Calculated properties

N₃Sc₂V (P-3m1)
functional: DFT (LDA)
unit cell dimension a: 3.024 Å
lattice constant c: 7.421 Å
mass per unit volume: 5.165 g cm⁻³
mean nearest-neighbour (NN) spacing: 2.123 Å
shortest interatomic contact: 2.072 Å

MoRu2Al (Fm-3m)
functional: DFT-PBEsol
unit cell dimension a: 6.055 Å

MgSiO3 (C2/m)
functional: DFT-PBE
unit cell dimension a: 12.80 Å
unit-cell edge length b: 2.920 Å
lattice constant c: 5.638 Å
mass per unit volume: 3.211 g cm⁻³
mean nearest-neighbour (NN) spacing: 1.711 Å
interaxial angle β in the conventional cell: 100.0 degrees
observed: MgSiO3 (enstatite, Pbca): density 3.19 g/cm³ (initial density before shock)

HfNbCN (R3m), B substituting for C, under +1.5% of biaxial strain in the (0001) plane, 1 in 7
functional: DFT-PBEsol
unit cell dimension a: 3.211 Å
lattice constant c: 15.47 Å
mean distance between the dopant and its 6 nearest neighbours: 2.267 Å
relative change in volume per atom: 0.387 %

Ga₂InP₃ (Imm2)
functional: DFT-PBEsol
unit cell dimension a: 3.939 Å
unit-cell edge length b: 11.83 Å
lattice constant c: 5.592 Å
mass per unit volume: 4.425 g cm⁻³
mean nearest-neighbour (NN) spacing: 2.381 Å
shortest interatomic contact: 2.353 Å

chalcostibite CuS₂Sb (Pnma)
functional: DFT-PBE
unit cell dimension a: 6.134 Å
unit-cell edge length b: 3.833 Å
lattice constant c: 14.49 Å
observed: a = 6.018, b = 3.796, c = 14.495 Å (diffraction, on the paper's own axes)

AgAuF₄ (Fmmm), Pb at the Ag position (PbAg), 1 in 4
functional: DFT (r2SCAN)
unit cell dimension a: 8.110 Å
unit-cell edge length b: 8.118 Å
lattice constant c: 10.93 Å
mean distance between the dopant and its 8 nearest neighbours: 2.515 Å
relative change in volume per atom: 2.691 %

gamma-GaSe
functional: r2SCAN+D3(BJ)
unit cell dimension a: 3.754 Å
lattice constant c: 24.04 Å
observed: a = 3.74, c = 23.86 Å (hexagonal, c = 23.86 polytype)

HfO₈TiV₂ (Immm), N at the O position (N_{O}) (next to 1 Ti and 2 V), 12.5% N
functional: DFT-PBEsol
unit cell dimension a: 6.019 Å
unit-cell edge length b: 6.412 Å
lattice constant c: 6.733 Å
relative change in volume per atom: 2.701 %

1T-PdTe₂, Mo at the Pd position (MoPd), under -1% of biaxial strain in the (0001) plane, 25% Mo
functional: DFT-PBEsol
unit cell dimension a: 3.998 Å
lattice constant c: 5.316 Å
mean distance between the dopant and its 6 nearest neighbours: 2.690 Å
relative change in volume per atom: 3.525 %

HfZr3Si4S4 (I4mm)
functional: DFT (r2SCAN)
unit cell dimension a: 5.017 Å
lattice constant c: 16.17 Å

GeO₄Si (P2₁/c), Bi at the Ge position (BiGe), 1 in 8
functional: DFT-PBE
unit cell dimension a: 5.228 Å
unit-cell edge length b: 4.428 Å
lattice constant c: 5.229 Å
mean distance between the dopant and its 6 nearest neighbours: 2.146 Å
relative change in volume per atom: 3.924 %

BaO₃Ti (Pm)
functional: DFT-PBE
unit cell dimension a: 3.991 Å
unit-cell edge length b: 3.991 Å
lattice constant c: 4.181 Å

α-Zn3P2 (P42/nmc)
functional: DFT-PBE
unit cell dimension a: 8.121 Å
lattice constant c: 11.43 Å
observed: a = 8.097, c = 11.45 Å (tetragonal)

O₉Pb₃Ti₂Zr (Cm)
functional: DFT-PBEsol
unit cell dimension a: 10.11 Å
unit-cell edge length b: 5.600 Å
lattice constant c: 6.974 Å

MgZnO2 (P3m1)
functional: DFT (r2SCAN)
unit cell dimension a: 3.261 Å
lattice constant c: 5.129 Å